DFT results

According to r²SCAN, at 300 K with vibrations, Ti6Ge5 (space group Ibam) has a mean atomic volume at T = 300 K (r²SCAN, lattice vibrations included) of 16.03 A^3/atom. In experiments on it, the volume is 16.00 Å³/atom (diffraction).

At the the study of a defect (r²SCAN, against HSE06's band edges) level, substitutional nitrogen on the oxygen site (N_O) in Sr3MoO6 (space group R-3) shows a formation energy of the defect with the Fermi level at mid-gap, under growth conditions that favour it of 2.33 eV.

According to r²SCAN+rVV10, the (10-12) surface of wurtsalt ZnZrN2 (space group P3m1) has a surface energy of 1.7 J/m².

At the r²SCAN+rVV10 level, Sc2Pt9Sb (space group P4/mmm) shows an average volume per atom of 16 A^3/atom.

At the r²SCAN level, V2Co21B6 (space group Fm-3m) shows an incompressibility of 227 GPa.

According to r²SCAN, HfWRe (space group Imma) has an average volume per atom of 18 A^3/atom.

According to HSE, CsAsTeO6 (space group Imma) has a ΔEf of -1.2 eV per atom.

According to r²SCAN, Tm11Rh4In9 (space group Cmmm) has a ΔEf of -0.8 eV per atom.

According to DFT-LDA, Lu2Ni2Al (space group Immm) has a ΔEf of -0.6 eV per atom.

At the r²SCAN+rVV10 level, cubic germanium telluride (space group Fm-3m) shows a shear modulus of 48 GPa and a Young's modulus of 111 GPa. Measurements on GeTe (R3m) find a shear modulus of 20 GPa (resonant ultrasound spectroscopy at room temperature) and a Young's modulus of 50.9 GPa (resonant ultrasound spectroscopy at room temperature).

At the GGA-PBEsol level, HfTi2C2 (space group R-3m) shows a crystal density of 7.72 g/cm³, a formation energy with respect to competing phases of 79 meV per atom and a total DOS at the Fermi energy of 0.46 per eV per atom.

According to r²SCAN, Ti2Nb2C3 (space group R-3m) has a calculated VBM–CBM gap of 0.0 eV.

At the r²SCAN level, a neutral vacant silver site (Va_Ag) in Ag3In(PO4)2 (space group C2/m) (Ag-rich regime) shows a ΔEf of 0.8 eV.

At the r²SCAN level, LiGdP4O12 (space group C2/c) shows a ΔEf of -2.7 eV per atom.

At the r²SCAN+rVV10 level, Ca4As2S (space group Fd-3m) shows a magnetic moment per atom of 0.0 Bohr magnetons per atom.

At the r²SCAN level, YNb31N32 (100) (space group Pm-3m) shows a surface energy of 1.1 J/m².